Computed values

rev-vdW-DF2 gives Hg<sub>2</sub>SSe [Amm2, No. 38] (with the lattice vectors of Pb<sub>2</sub>SSe) a mean Fermi velocity ⟨v<sub>F</sub>⟩ of 2.846 10⁵ m/s.

PBEsol predicts that ZrSiC<sub>2</sub> [P6<sub>3</sub>mc, No. 186] (+2% biaxial strain parallel to (0001)) has a lowest optical phonon frequency at Γ (imaginary shown as negative) of 34.35 cm^-1.

PBEsol predicts that Co<sub>4</sub>GaGe<sub>3</sub> [R3, No. 146] has a density of states within about 0.2 eV of the Fermi energy of 0.738 states/eV per atom, an electron spin polarization in an energy window around E<sub>F</sub> of -47.21 % and a largest atomic spin magnetic moment of 0.263 μ_B.

PBE predicts that LuNbO<sub>4</sub> [P-4m2, No. 115] (pressurized to 8 GPa) has a lattice constant a of 3.536 angstrom, a lattice parameter c of 5.288 angstrom, a density of 8.335 g cm⁻³, an average nearest-neighbour interatomic distance of 2.070 angstrom and a mean bond length between the Lu site and its 4 nearest neighbours of 2.134 angstrom.

SCAN predicts that LuPdBi [F-43m, No. 216] (with the lattice vectors of LuNiBi) has a calculated bandgap of 0.15 eV.

PBEsol predicts that orthorhombic W<sub>2</sub>C (uniaxial [001] strain of +2.4%, laterally clamped) has an average nearest-neighbour interatomic distance of 2.110 angstrom, a minimum first-shell coordination distance d<sub>min</sub> of W of 2.110 angstrom and a d<sub>max</sub> from W to its first coordination shell of 2.126 angstrom.

SevenNet-0 (machine-learned potential) predicts that Li<sub>2</sub>NbBiO<sub>6</sub> [R3, No. 146] has a Hill-averaged shear modulus G<sub>H</sub> of 23.36 GPa, an E<sub>VRH</sub> of 62.49 GPa, an elastic constant C<sub>11</sub> of 143.7 GPa, an elastic constant C<sub>12</sub> of 72.57 GPa, an elastic constant C<sub>13</sub> of 21.75 GPa and an elastic constant C<sub>33</sub> of 91.01 GPa.

HSE06@PBE predicts that Rb<sub>2</sub>N<sub>2</sub>O<sub>3</sub>S<sub>3</sub> [Pm, No. 6] has a calculated bandgap of 2.26 eV.

PBE+U predicts that SrGd2Tl2P4 [Pnnm] has a largest atomic spin magnetic moment of 6.870 μ_B.

Experiment gives CuInTe2 (I-42d) a volume of 29.33 Å³/atom (diffraction). PBE+D3 predicts that CuAu-ordered CuInTe<sub>2</sub> [P-4m2, No. 115] has a volume of 30.5 Å³/atom.

HSE06 gives double perovskite La<sub>2</sub>CrFeO<sub>6</sub> [R-3, No. 148] (+3% [1-100] uniaxial strain) a largest atomic spin magnetic moment of 4.169 μ_B.

BLYP+D3 predicts that an atomically thin sheet of Sb<sub>2</sub>S<sub>3</sub> (both in-plane lattice constants changed by +2%) has a calculated min. direct gap of 1.178 eV.